When FeSe (space group Cmme, no. 67) (at 2 gigapascals) is calculated with LDA, the density of states within about 0.4 eV of the Fermi level is 0.602 states/eV per atom and the largest spin moment on one atom is 1.532 μB.
We ran rev-vdW-DF2 on ordered SnTiS$_{0.5}$Se$_{3.5}$ (space group P3m1, no. 156) (ε = +2.4% along [11-20], all other strain components zero) and found that its mean distance to the nearest neighbour is 2.618 Å, its shortest distance from Sn to its first shell of neighbours is 2.698 Å and its longest distance from Sn to its first shell of neighbours is 2.718 Å.
When ordered PbZr$_{0.5}$Hf$_{0.5}$O$_3$ (space group P4mm, no. 99) is calculated with PBEsol, the lowest optical phonon at the zone centre (negative if imaginary) is -56.21 cm⁻¹.
We ran PBEsol on NiSi2 (space group I4/mmm) and found that its density of states within about 0.2 eV of the Fermi level is 0.540 states/eV per atom, its mean Fermi velocity is 6.300 10⁵ m/s and its energy relative to the fluorite structure is 373.8 meV/atom.
When ordered AlP$_{0.25}$As$_{0.75}$ (space group I-42m, no. 121) is calculated with PBE+D3(BJ), the mean electron mass is 0.31 electron masses.
Experimentally, unstrained Ta2O5 (Pmmm) has a volume of 12.73 Å³/atom (diffraction). We ran PET-OMat-S (machine-learned potential) on Ta2O5 (space group Pmmn) (-0.75% uniaxial strain along [001]) and found that its volume is 14.1 Å³ per atom.
We ran PBEsol on Ni$_2$AuAg (space group Pmm2, no. 25) and found that its net moment is 0.16 μB per atom.
We ran PBEsol on MgCu$_3$O$_4$ (space group Cm, no. 8) (at 5 gigapascals) and found that its density of states within about 0.2 eV of the Fermi level is 0.906 states/eV per atom.